[DFT-PBEsol] orthorhombic strontium stannate (Pnma), pressure: 2.5 GPa: atomic volume = 13 Å³ per atom [measured: SrSnO3 (Pnma) at ambient pressure: volume 13.07 Å³/atom (diffraction)]